TeS [P63mc] was studied in r²SCAN, where its V/N equals 39.9 Å³/atom.

Within r²SCAN, Cu3Al2Co2 [I4mm, No. 107] is found to have a V/N of 11.8 Å³/atom.

Ni4Ru5Nb3 [Pmmm, No. 47] (under biaxial strain of -3% in the (100) plane) was studied in HSE, where its V/N equals 12.8 Å³/atom.

NaAlS2 [P-3m1] was studied in PBEsol+D3(BJ), where its V/N equals 17.3 Å³/atom.

Ga2SeS [P2/m, No. 10] was studied in GGA-PBEsol, where its V/N equals 21.1 Å³/atom.

Within GGA-PBEsol, InBiF6 [P3, No. 143] (remark: doubtful: it relaxed to a cell whose proportions differ from the given one's by over 8%) is found to have a V/N of 17.8 Å³/atom.

Within SevenNet-l3i5 (machine-learned potential), Ruddlesden-Popper Ba2ZrO4 [I4/mmm] is found to have a V/N of 17.5 Å³/atom. Measurements on Ba2ZrO4 (I4/mmm) find a volume of 17.16 Å³/atom (diffraction).

Within PET-OMat-S (machine-learned potential), KCO2H [Cmcm, No. 63] (under biaxial strain of -1% in the (100) plane) is found to have a V/N of 14.5 Å³/atom.